When a Ga$_{3}$InN$_{4}$(010) slab [Cm, no. 8] (slab thickness = 8.3 Å) is calculated with GGA-PBE, the valence band maximum below the vacuum level is 5.56 eV.
When a CuInPI(11$\bar{2}$0) slab [R3m, no. 160] (slab thickness = 10.3 Å) is calculated with HSE06+D4, the valence band maximum below the vacuum level is 5.48 eV.
When the (110) face of orthorhombic tridymite (SiO$_{2}$) [C222$_{1}$, no. 20] (slab thickness = 4.3 Å) is calculated with GGA-PBEsol, the valence band maximum below the vacuum level is 8.37 eV. As measured, SiO2 (amorphous) has an ionisation energy of 9.4 eV.
We ran GGA-PBE on a ferroelectric LiNbO$_{3}$(11$\bar{2}$0) slab (slab thickness = 5.2 Å) and found that its valence band maximum below the vacuum level is 6.74 eV.
When the (010) surface of Sn2Sb2SeTe4 [Cm] (12.2 Å film) is calculated with GGA-PBE, the valence band maximum below the vacuum level is 4.39 eV.
When a SnGe$_{3}$Te$_{4}$(010) slab [Cm, no. 8] (slab thickness = 6.3 Å) is calculated with HSE, the valence band maximum below the vacuum level is 4.85 eV.
We ran HSE06@PBE on the (10-10) surface of layered hexagonal AlN [P63/mmc] (5.7 Å film) and found that its valence band maximum below the vacuum level is 5.81 eV. As measured, AlN (P63mc) has an ionisation energy of 9.5 eV (air-exposed epitaxial film, unchanged after sputter and anneal, synchrotron ARUPS).
When a sheet of Sb2Se3 [Pnma] (2 layers) is calculated with PBEsol+D3, the valence band maximum below the vacuum level is 4.87 eV. Measurements on Sb2Se3 (orthorhombic, Pbnm setting, Pnma) find an ionisation energy of 5.13 eV ((100) face, XPS valence band edge and secondary electron cut-off).
We ran GGA-PBEsol on an isolated sheet of Sn$_{2}$GeS$_{2}$Se$_{4}$ (remark: doubtful) and found that its valence band maximum below the vacuum level is 5.73 eV.
When a sheet of ZrSSe [P3m1] (1 layer) is calculated with r²SCAN (remark: doubtful), the valence band maximum below the vacuum level is 6.17 eV.
When a (11$\bar{2}$0) slab of Ga$_{2}$PSb (~8 Å thick ({110} of the parent cubic lattice), outermost Sb replaced by As) is calculated with GGA-PBE, the valence band maximum below the vacuum level is 5.01 eV.
We ran GGA-PBE on a Sn$_{2}$PbS$_{3}$(10$\bar{1}$0) slab [P$\bar{3}$m1, no. 164] (slab thickness = 10.8 Å) and found that its valence band maximum below the vacuum level is 4.66 eV.
We ran revTPSS on a sheet of Ge2SeTe [P21/m] (2 layers) (remark: doubtful: the cells may differ in a second way, such as a distortion that only some of them made, so their differences needn't come from the stated change) and found that its valence band maximum below the vacuum level is 4.27 eV.
When the (001) surface of rock-salt SnSe [Fm-3m] (15.0 Å film) is calculated with r²SCAN, the valence band maximum below the vacuum level is 4.01 eV. When SnSe (orthorhombic (GeS-type, Pnma)) is measured, the ionisation energy is 4.92 eV ((100) face, XPS secondary cut-off).
When a sheet of GaS is calculated with GGA-PBEsol, the valence band maximum below the vacuum level is 6.26 eV.
When a GeSiCSn(11$\bar{2}$0) slab [P3m1, no. 156] (slab thickness = 7.4 Å) is calculated with WC, the valence band maximum below the vacuum level is 4.60 eV.